formula, symmetry, theory, remark, formation energy from the elements [eV/atom], measured
orthorhombic SnGe2N4, "Imma, #74", RPBE, doubtful: it includes the strain energy of another functional's geometry, 0.38, -
GaPSe3, R-3, rev-vdW-DF2, -, -0.16, -
trigonal Mg2Hg4S3Se3, "P3m1, #156", PBEsol, -, -0.56, -
KS, P-62m, AM05, -, -1.03, formation enthalpy -432.2 kJ/mol for K2S2 (298 K)
Cd4HgS5, Cm, MACE-MPA-0+D3(BJ) (machine-learned potential), -, -0.58, -
tetragonal ordered PbZr0.5Ti0.5O3, "P4mm, #99", revTPSS, -, -2.41, -
rhombohedral CuTaO3, "R-3c, #167", PBEsol, -, -2.07, -
As2STe2, Cm, revTPSS, doubtful: it includes the strain energy of another functional's geometry, 0.01, -
WSnSSe3, P3m1, PBE+D3(BJ), -, -0.28, -
Li2Ga, P-62m, rev-vdW-DF2, -, -0.23, Li2Ga (Cmcm): formation enthalpy -73.8 kJ/mol (by direct reaction calorimetry)
rhombohedral FeCo2Ni4, "R-3m, #166", PBE, -, 0.00, -
La2YScO6, P3m1, WC, doubtful: it includes the strain energy of another functional's geometry, -3.42, -
rhombohedral ordered Sc0.5In0.5N, "R-3m, #166", rev-vdW-DF2, -, -0.99, -
LuBiSc2O6, P4/mmm, PBEsol, -, -2.58, -
hexagonal NaCo3B, "P6/mmm, #191", PBE, -, 0.25, -
monoclinic ordered In0.5Al0.5P0.75Sb0.25, "Pm, #6", PBEsol, -, -0.22, -
orthorhombic Ti2VMoSi4, "Pmm2, #25", PBEsol, doubtful: it includes the strain energy of another functional's geometry, -0.46, -
HfCo2Si2, I4/mmm, r²SCAN+rVV10, -, -0.73, -
CoPt2Ni, P3m1, LDA, doubtful: it includes the strain energy of another functional's geometry, 0.07, -
Sc2In3BN6, Cm, LDA, doubtful: it includes the strain energy of another functional's geometry, -0.72, -
orthorhombic MoIrCoNi, "Pmmm, #47", TPSS, -, -0.07, -
BaPb3Al2Nb2O12, I4mm, RPBE, doubtful: it includes the strain energy of another functional's geometry, -2.11, -
TaNbP2, Pmmn, PBE, -, -0.59, -
rhombohedral ordered Mg0.5Zn0.5O, "R-3m, #166", WC, doubtful: it includes the strain energy of another functional's geometry, -2.07, -
orthorhombic potassium graphite, "Fddd, #70", r²SCAN, doubtful: it includes the strain energy of another functional's geometry, -0.14, formation enthalpy -7.8 kcal/mol (298 K)
tetragonal SnCdO2, "P4mm, #99", LDA, doubtful: it includes the strain energy of another functional's geometry, -1.24, -
orthorhombic ordered InTe0.5S0.5, "Fmmm, #69", PBE, doubtful: it includes the strain energy of another functional's geometry, -0.29, -
rhombohedral CrPC, "R-3m, #166", LDA, doubtful: it includes the strain energy of another functional's geometry, 0.42, -
trigonal CuAl, "P3m1, #156", MACE-MPA-0 (machine-learned potential), -, -0.05, "CuAl (η2, C2/m): formation enthalpy -39.9 kJ/mol, or -0.207 eV/atom"
B2 PdCu, "Pm-3m, #221", LDA, -, -0.10, formation enthalpy -25.3 kJ/mol
tetragonal CaTiO2S, "P4/mmm, #123", PBE, -, -2.47, -
monoclinic ordered Si2.5Ge0.5N4, "Pm, #6", PET-MAD-S 1.6 (machine-learned potential), -, -1.11, -